Compound & Space group & System & Method & Remark & Theoretical band gap [eV] & experimental value \\
\hline
barium bismuth oxide (Ba3BiO) & Pm-3m & - & SCAN & - & 0.00 & - \\
YSc2GaN4 & Cm & - & DD-r²SCANH & - & 1.70 & - \\
Tl4C2Te5Se & C2 & - & HSE06 & - & 1.16 & - \\
iron thallium sulfide (Fe2TlS2) & I4/mmm & - & HSE06 & - & 0.00 & - \\
cadmium zinc selenide (Cd3Zn2Se5) & Imm2 & - & r²SCAN0 & - & 2.68 & Cd0.6Zn0.4Se (alloy, hexagonal wurtzite, P63mc): band gap 2.2 eV (film, 300 K, optical transmission) \\
MgZn5STe3Se2 & Pm & - & HSE06 & - & 1.97 & - \\
Zr5TaGe4 & P4/m & -2% biaxial strain in the (001) plane & rVV10 & - & 0.00 & - \\
NS2 & P42nm & - & rev-vdW-DF2 & - & 1.24 & - \\
GeSe2 & I-42d & +2.4% biaxial strain in (001), no Poisson relaxation & GW (G0W0 from HSE06) & - & 3.44 & unstrained GeSe2 (P21/c): band gap 2.74 eV (at an unstated temperature) \\
IrCo8 intermetallic & I4/mmm & - & HSE06 & doubtful: the cell isn't fully relaxed & 0.00 & - \\
Mg5PdIn intermetallic & P4/mmm & - & HSE06 & - & 0.00 & - \\
vanadium sulfide (VS3) & Cmcm & in the NbS3 lattice & r²SCAN+D3(BJ) & doubtful: the gap is so narrow that the bands may be crossed or inverted & 0.03 & - \\